| compound | symmetry | system | functional | calculated band gap [eV] | lab value |
|---|---|---|---|---|---|
| B1 CaS | - | - | HSE06 | 3.4 | band gap = 4.41 eV |
| marcasite-type RuAs2 | Pnnm | - | GW (G0W0@PBEsol) | 0.8 | band gap = 0.69 eV (powder, temperature-dependent resistivity) |
| w-BN | - | - | GW (G0W0@PBE) | 6.9 | BN (hexagonal, P63/mmc): band gap = 6.4 eV (approximate) |
| GeSi3 | P-4m2 | +1.2% biaxial strain in the (110) plane | GW (G0W0@LDA) | 0.7 | - |
| wurtzite BAs | - | - | PBEsol | 1.0 | BAs (zincblende, F-43m): band gap = 1.82 eV |
| zinc-blende CdS | - | (001) in-plane biaxial strain of -3.6% | HSE06@PBE | 2.0 | unstrained CdS (sphalerite, F-43m): band gap = 2.42 eV (298 K) |
| cassiterite (SnO₂) | - | initial symmetry Pnnm | LDA | 0.8 | band gap = 3.6 eV (n-type) |
| InBN₂ | #115 | - | r2SCAN | 1.1 | - |
| vacancy-ordered double perovskite Cs₂PtCl₆ | #225 | - | PBEsol | 1.9 | optical gap = 2.16 eV (powder) |
| Mg2Si | Fm-3m | - | HSE06+D3(BJ) | 0.6 | band gap = 0.77 eV (cubic) |
| CaGaGeH | #156 | - | TPSS | 0.5 | - |
| Ca₂AsI | #166 | - | HSE06@PBE | 2.2 | - |